First-principles data

Calculations on Ga4P2AsSb [I-4] with GFN1-xTB (tight binding) yield a bulk modulus of 63 GPa.
With GGA-PBE, we obtain for Pt2Ni2GeSi3 [No. 6] (under biaxial strain of -1.6% in the (010) plane) a calculated band gap of 0.00 eV.
Calculations on LaBiAl2O6 [No. 225] with GGA-PBE (remark: doubtful: it includes the strain energy of another functional's geometry) yield an energy of formation of -2.55 eV/atom.
Calculations on GeSi3O8 [No. 12] (+1% (100) biaxial strain, out-of-plane dimension fixed) with GGA-PBE yield a mean distance to the nearest neighbour of 1.800 Å, a shortest distance from O to its first shell of neighbours of 1.783 Å and a longest distance from O to its first shell of neighbours of 1.940 Å.
With GGA-PBEsol, we obtain for Pb2ZnH6 [No. 139] a density of states at the Fermi level of 0.139 states/eV per atom.
Calculations on MoSn3S8 [R-3m] with HSEsol (remark: not the ground state) yield a net moment of 0.17 μB/atom.
Calculations on hübnerite (MnWO4) (spin-unpolarized) with PBE+U (remark: doubtful: the cell isn't fully relaxed) yield a volume of 10.8 Å³/atom. As measured, MnWO4 (P2/c) has a volume of 11.58 Å³/atom (diffraction).
Calculations on CoAu2Ag [No. 25] (+1.5% (001) biaxial strain, out-of-plane dimension fixed) with GGA-PBE yield a net moment of 0.44 μB/atom.
With GGA-PBEsol, we obtain for Ti6SeS5 [P-6m2] (-0.75% biaxial strain in the (0001) plane) a strain normal to the (0001) plane of 0.494 %.
With GGA-PBEsol, we obtain for HgZnS2 [No. 156] (constrained to the HgZnSe2 lattice) (remark: without LO-TO splitting) a top optical phonon of 259 cm-1.
Calculations on SbInSeTe2 [No. 160] with PBE+D3(BJ) yield a volume of 29.0 Å³/atom.
Calculations on SnGeSi8 [No. 160] with r²SCAN (remark: doubtful: it includes the strain energy of another functional's geometry) yield an energy of formation of 0.08 eV/atom.
With GGA-PBEsol, we obtain for ZrAuPb2 [No. 129] a volume of 22.8 Å³/atom.
With AM05, we obtain for Li2MnMo3O8 [P63mc] (remark: doubtful: it includes the strain energy of another functional's geometry) an energy of formation of -1.92 eV/atom.
Calculations on VWN2 [No. 166] with GGA-PBE (remark: doubtful) yield a volume of 9.5 Å³/atom.
Calculations on CuInW2O8 [P2] (-2% uniaxial strain along [001]) with GGA-PBE yield an energy relative to the unstrained cell of 2.515 meV/atom and a uniaxial stress, positive in tension of -3.268 GPa.
With SCAN, we obtain for Mn2ReCSn [No. 123] a density of states within about 0.2 eV of the Fermi level of 0.560 states/eV per atom, a spin polarisation near the Fermi level of -70.52 % and a largest spin moment on one atom of 2.820 μB.
With LAK, we obtain for a sheet of PtSe2 (-0.5% uniaxial strain in its plane, at right angles to a shortest lattice vector) an energy relative to the unstrained cell of 0.255 meV/atom and a uniaxial stress, positive in tension of -0.382 N/m.
Calculations on Ba2ZnBi2 [No. 72] with PW91 (remark: doubtful: the gap is so narrow that the bands may be crossed or inverted) yield a calculated smallest direct gap of 0.333 eV.
Calculations on Cs3CoO3 [No. 14] with PBE+U yield an energy of formation of -1.47 eV/atom.
With GGA-PBEsol, we obtain for InBAl2As4 [No. 6] (remark: doubtful) a mean electron mass of 0.26 m_e.
Calculations on CdZn2S3 [No. 186] with Stillinger-Weber (force field) yield a shear modulus (Hill average) of 34.36 GPa, a Young's modulus (Hill average) of 90.42 GPa, an elastic constant C11 of 136.1 GPa, an elastic constant C12 of 56.92 GPa, an elastic constant C13 of 54.72 GPa and an elastic constant C33 of 132.0 GPa.
Calculations on CsRbI8 [No. 7] (+2% (001) biaxial strain, out-of-plane dimension fixed) with revPBE+D3(BJ) yield a calculated smallest direct gap of 1.732 eV.
Calculations on ZrSn3S8 [R-3m] (-2% uniaxial strain along [0001]) with RPBE yield a mean electron mass of 0.17 m_e.